Formula, Space group, Case, Method, Remark, Result, expt.
Ba₂AgO₂F, No. 166, -, SevenNet-0+D3(BJ) (machine-learned potential), -, bulk modulus 45 GPa, -
Y3PtAl3Ge2, P-62m, -, MACE-MPA-0 (machine-learned potential), -, energy of formation -0.9 eV per atom, -
MgH4O2At2, C2/m, "neutral O vacancy, 36-atom cell", CAM-B3LYP, -, theoretical widest gap near the Fermi level 6.282 eV; theoretical gap between filled and empty levels 6.282 eV, -
LaAuAsH, No. 156, -, PBEsol, -, lattice constant a 4.337 Å; lattice constant c 4.434 Å; density 9.465 g/cm³; mean distance to the nearest neighbour 2.165 Å; shortest distance between two atoms 1.781 Å, -
Zr₂InAl intermetallic, No. 139, -, optB88-vdW, -, density of states within about 0.2 eV of the Fermi level 0.705 states/eV per atom; mean Fermi velocity 4.357 10⁵ m/s, -
As4TeS5, Cm, -, TPSSh, doubtful: it includes the strain energy of another functional's geometry, energy of mixing from As2Te3 and As2S3 in the C2/m structure 9.794 meV/atom, -
Sr2LaO3, C2/m, -, PBEsol, -, density of states within about 0.4 eV of the Fermi level 0.255 states/eV per atom, -
silicon diarsenide, -, "neutral silicon vacancy defect (site 1 of 2) in a sheet, 48-atom supercell", r2SCAN, -, theoretical widest gap near the Fermi level 0.773 eV; theoretical gap between filled and empty levels 0.382 eV, -
Ba₂PN₃, No. 2, -, MACE-MPA-0+D3(BJ) (machine-learned potential), -, volume 17 Å³ per atom, -
palladium trifluoride, No. 150, -, PBEsol, -, lattice constant a 5.414 Å; lattice constant c 7.091 Å; density 4.523 g/cm³; mean distance to the nearest neighbour 1.988 Å; mean distance from Pd to its 6 nearest neighbours 2.008 Å, "a = 5.05, c = 7.08 Å (diffraction)"
monoclinic wolframite scandium niobate, -, -, HSE06, -, volume 12 Å³ per atom, -
potassium thallium chloride K₂TlCl₃, No. 71, -, HSE06, -, energy of formation -1.7 eV per atom, -
NiB2O4, C2/c, "Br substituting for O (site 1 of 2), 3.12% Br", r2SCAN, not the ground state, net spin moment of the cell 15 μB; largest spin moment on one atom 1.706 μB, -
magnesium lanthanum copper silicide MgLaCu₂Si₂, No. 12, "gold atom occupying a copper lattice site, 1 out of 8", PBEsol, -, density of states within about 0.4 eV of the Fermi level 0.355 states/eV per atom, -
ruthenium nickel germanide Ru₄NiGe₅, No. 12, -, PBEsol, -, volume 13 Å³ per atom, -
calcium aluminum selenide CaAl₂Se₄, -, "film, in (100) orientation,, approximately 7 Å thick, indexed in the unit cell of the ordered structure", PBEsol+D3(BJ), -, ionization potential 6.2 eV, -
TaNb₂W₆Al₃ intermetallic, No. 71, -, r2SCAN, -, density of states within about 0.4 eV of the Fermi level 0.866 states/eV per atom; shear modulus (Hill average) 50.25 GPa; Young's modulus (Hill average) 140.3 GPa; highest zone-centre vibration of the computed cell 321.4 cm⁻¹; Poisson's ratio (Hill average) 0.396; longitudinal speed of sound in a polycrystal 4.663 km/s, -
barium uranium nickel oxide Ba₂UNiO₆, No. 225, -, PBEsol, -, Poisson's ratio (Hill average) 0.310; longitudinal speed of sound in a polycrystal 5.085 km/s; transverse speed of sound in a polycrystal 2.668 km/s; elastic Debye temperature 368.2 K, -
Mg₂Pd intermetallic, No. 140, "(100)-oriented surface, film thickness 6.3 Å", r2SCAN+SOC, -, theoretical band gap 0.0 eV, -
Ti₆ZnSn intermetallic, No. 123, -, MACE-MPA-0 (machine-learned potential), -, energy of mixing from Ti3Sn and Ti3Zn in the Pm-3m structure 7.703 meV/atom, -
Cu₂MnSiSe₄, No. 121, "antimony atom occupying a silicon lattice site, 1 out of 4", vdW-DF-cx, -, net spin moment of the cell 19.04 μB; largest spin moment on one atom 4.497 μB, -
niobium titanium carbide Nb₂TiC₃, No. 12, "neutral niobium vacancy defect (site 3 of 3), 36-atom supercell", HSE06, -, density of states within about 0.4 eV of the Fermi level 0.217 states/eV per atom, -
YFeIrSi2, I-4m2, -, HSE06, -, density of states within about 0.4 eV of the Fermi level 0.298 states/eV per atom, -
rocksaline MgMoN₂, -, "sodium atom occupying a molybdenum lattice site, 1 out of 8", WC, -, net spin moment of the cell 0.937 μB; largest spin moment on one atom 0.210 μB, -